Calculated properties

HfZn₂Ga (space group F222)
functional: HSE06
mean atomic volume: 17.1 Å³ per atom

La₆Al₂O (space group Fm3̄m), under uniaxial strain of -0.75% in the [110] direction
functional: HSE06
mean atomic volume: 29.1 Å³ per atom

Ga₂Al₃As₄N (space group R3m)
functional: PBEsol
mean atomic volume: 20.1 Å³ per atom

LuCuSi (space group P6₃mc), +1% isotropic strain within the (0001) plane
functional: WC
mean atomic volume: 16.9 Å³ per atom
experiment: unstrained LuCuSi (P63/mmc): volume 17.33 Å³/atom (diffraction)

Ag2HgGeSe3Te (space group Cm), at 4 GPa
functional: LDA
mean atomic volume: 23.7 Å³ per atom

Mo3S3Se2Te (space group Cm)
functional: GFN1-xTB (tight binding)
remark: doubtful: it relaxed to a cell whose proportions differ from the given one's by over 8%
mean atomic volume: 18.8 Å³ per atom

boron monoarsenide (BAs) (space group P6₃/mmc)
functional: LDA
mean atomic volume: 12.0 Å³ per atom
experiment: BAs (F-43m): volume 13.63 Å³/atom (diffraction)

BaHg₂ (space group Imma)
functional: PBEsol
mean atomic volume: 29.6 Å³ per atom

Mn₂Co₃Al (space group Cmmm), +1.5% isotropic strain within the (100) plane
functional: PBEsol
mean atomic volume: 11.3 Å³ per atom

Bi₂VSbO₈ (space group I4̄)
functional: PBEsol
mean atomic volume: 13.1 Å³ per atom

Mg₂SiGeO₆ (space group C2/m)
functional: r2SCAN
mean atomic volume: 8.6 Å³ per atom

1T-nickel ditelluride
functional: rVV10
mean atomic volume: 24.0 Å³ per atom
experiment: volume 22.94 Å³/atom (diffraction)

MnPtF₆ (space group R3̄), under uniaxial strain of +2% in the [112̄0] direction
functional: HISS
mean atomic volume: 14.5 Å³ per atom
experiment: unstrained MnPtF6 (R-3): volume 13.30 Å³/atom (diffraction)

CdPb₃Sn₂Se₄Te₂ (space group C2)
functional: HSE12s
mean atomic volume: 29.5 Å³ per atom

CaMg₂Se₃ (space group Immm)
functional: PBEsol
mean atomic volume: 22.0 Å³ per atom

Pb₂ZrNbO₆ (space group R3m)
functional: SevenNet-0 (machine-learned potential)
mean atomic volume: 14.6 Å³ per atom